DFT results

Within GGA-PBE, CoNiGeSi in P2_1, #4 (+3.6% strain applied along the [010] axis) is found to have an average volume per atom of 12.1 Å^3/atom.
Si8C5Ge3 in Pm (at 10 GPa) was studied in RPBE, where its DOS within ~0.4 eV of E_F equals 0.180 states/eV per atom.
α-LiAlO2 (+1.2% equibiaxial strain in (0001)) was studied in GGA-PBEsol (remark: without LO-TO splitting), where its highest Γ-point phonon frequency equals 699 1/cm.
Within GGA-PBEsol, YScO3 in R3c is found to have an average volume per atom of 12.6 Å^3/atom.
SrCaMn2Bi4 in P4mm, #99 was studied in GGA-PBEsol (remark: not the ground state), where its average volume per atom equals 27.3 Å^3/atom.
Within GGA-PBEsol, an atomically thin sheet of Zn2In2O5 is found to have an EA of 6.61 eV.
Within GGA-PBEsol, CaPbZr2O6 in Amm2 is found to have a volumetric mass density of 6.349 g cm⁻³, a mean nearest-neighbour distance of 2.111 angstrom, a lattice parameter a of 4.080 angstrom, a unit cell dimension b of 8.090 angstrom, a cell parameter along the c axis of 8.331 angstrom and a closest interatomic contact involving lead of 2.411 angstrom.
Ba2Ag2CS in P-6m2, #187 was studied in PET-OMAD-S (machine-learned potential), where its bulk modulus K equals 54 GPa.
GeSi3 in R3m, #160 (pressurized to 4 GPa) was studied in GFN1-xTB (tight binding) (remark: without LO-TO splitting), where its highest Γ-point phonon frequency equals 479 1/cm. In the lab, Si0.75Ge0.25 (diamond-type random alloy, Fd-3m) shows a highest zone-centre phonon of 502 cm⁻¹ (film, 300 K, Raman scattering).
Within r²SCAN, GaYBN3 in P3m1 is found to have a m_h* (harmonic average over directions) of 0.603 m_0.
Within rev-vdW-DF2, MgZnTe2 in Amm2, #38 is found to have a DOS within ~0.4 eV of E_F of 0.231 states/eV per atom.
Cd2SSe in P3m1, #156 (in the unit cell of Hg2SSe) was studied in HSE, where its computed E_g (direct) equals 1.706 eV.
Within DFT-LDA, SnGeS4 in P2/m, #10 is found to have a computed E_g (direct) of 0.862 eV.
Ge2As2STe4 in Cm, #8 (in the unit cell of Ge2Sb2STe4) was studied in r²SCAN (remark: doubtful: the result may have an error that comes from the set-up or the analysis), where its average distance from the As site to its first coordination shell equals 2.972 angstrom.
Ni3Ag3Sn2 in Pm, #6 (+2.4% equibiaxial strain in (001)) was studied in GGA-PBE, where its lattice parameter a equals 5.497 angstrom, its unit cell dimension b equals 4.502 angstrom, its cell parameter along the c axis equals 5.410 angstrom, its volumetric mass density equals 9.162 g cm⁻³, its mean nearest-neighbour distance equals 2.635 angstrom and its smallest first-neighbour distance of nickel equals 2.558 angstrom.
zinc-blende NiO was studied in GGA-PBEsol, where its average volume per atom equals 10.6 Å^3/atom. In experiments on NiO (Fm-3m), the volume is 9.11 Å³/atom (diffraction).
Within PBE+D3(BJ), ScVAs2I2 in Cm, #8 is found to have an average distance from the Sc site to its first coordination shell of 2.655 angstrom.
Within PBE+U, Cs2RbFeF5 in P4/mbm, #127 is found to have a lattice parameter a of 7.899 angstrom and a cell parameter along the c axis of 6.876 angstrom.
GeO2 in Cc, #9 was studied in vdW-DF-cx (remark: doubtful), where its m_h* (harmonic average over directions) equals 3.810 m_0.
Within GGA-PBE, KOs2S6 in Fd-3m, #227 (pressurized to 2 GPa) is found to have a computed VBM–CBM gap of 0.00 eV.
TiSi2O6 in C2 was studied in GW (G0W0@PBE), where its computed VBM–CBM gap equals 7.20 eV.
cubic Heusler Ni2MnGa was studied in GGA-PBE, where its volumetric mass density equals 8.215 g cm⁻³, its mean nearest-neighbour distance equals 2.514 angstrom, its lattice parameter a equals 5.806 angstrom and its mean distance between the gallium site and the 8 closest atoms equals 2.514 angstrom. In the lab, it shows a density of 8.09 g/cm³ (L21, powder, X-ray density from cell 5.835 A, X-ray diffraction) and a = 5.825 Å (cubic L2_1 Heusler austenite, powder, neutron diffraction).
Si4GeC3 in P-43m, #215 was studied in GGA-PBE, where its average volume per atom equals 12.9 Å^3/atom.
Within PET-MAD-S 1.6 (machine-learned potential), an atomically thin sheet of InS (in the unit cell of InSe) is found to have a wavenumber of the lowest-lying optical phonon at the Brillouin zone centre (negative if imaginary) of 38.04 1/cm.